Crystal, Space group, System, experiment, Method, Remark, Result
Hf3O8Zr, Amm2, "Hf_i^0, 24-atom cell, chemical potentials of the pure elements", -, DFT (PBEsol), doubtful: it includes the strain energy of another functional's geometry, formation enthalpy 3.47 eV
In2AlSb3, P3m1, "(11-20) surface, 4.5 Å film", -, DFT (PBE), doubtful: it includes the strain energy of another functional's geometry, surface energy 0.35 J/m2
FeNiP, P-62m, "Fe_Ni^0, calculated in a cell of 27 atoms", -, DFT (PBE), -, N(E) within ~0.4 eV of E_F 0.709 states/eV per atom; spin polarisation of the electronic states near the Fermi level -55.04 %; total magnetic moment per cell 13.24 Bohr magnetons; highest spin moment of any atom 1.698 Bohr magnetons
GeBiSbTe4, C2/m, -, -, PET-MAD-S 1.6 (machine-learned potential), -, enthalpy of formation 0.03 eV/atom
sphalerite TeZn, -, "F_i^0, calculated in a cell of 32 atoms", -, DFT (PBE), -, displacement d_max of the most displaced host atom 0.306 angstrom
Ga2SSe, P63mc, "2D form, thickness of 3 layers", -, DFT (LDA), doubtful, electron affinity χ 4.06 eV
TaNbN2, Imm2, "C substituting for N (next to 4 Nb and 2 Ta), 1 in 16", -, DFT (PBE), -, substitution energy 1.50 eV
MoN2Zr, P-6m2, "(11-20) slab, 8.8 Å thick film", -, DFT (PBEsol), -, average nearest-neighbor distance 2.107 angstrom; height difference between the highest and lowest nuclei in the film 7.578 angstrom; minimum interatomic distance 1.988 angstrom
Ge2SSe, Pmc21, "2D form, thickness of 4 layers", "bulk Ge2SSe (alloy, Pnma): band gap 1.38 eV (polarised absorption and photoreflectance)", HSE06@PBE, -, calculated band gap E_g 1.24 eV
GeSi5, I-4m2, "(100) slab, H-terminated 7.8 Å slab", -, HSE06@PBE, -, calculated direct band gap 1.883 eV
O5PSb, C2/c, -, -, hybrid DFT (HSE06), -, calculated largest E_g near the Fermi energy 4.871 eV; calculated occupied-unoccupied gap 4.871 eV
Ge2ScSi2V, Amm2, -, -, DFT (PBE), doubtful: it includes the strain energy of another functional's geometry, enthalpy of formation -0.29 eV/atom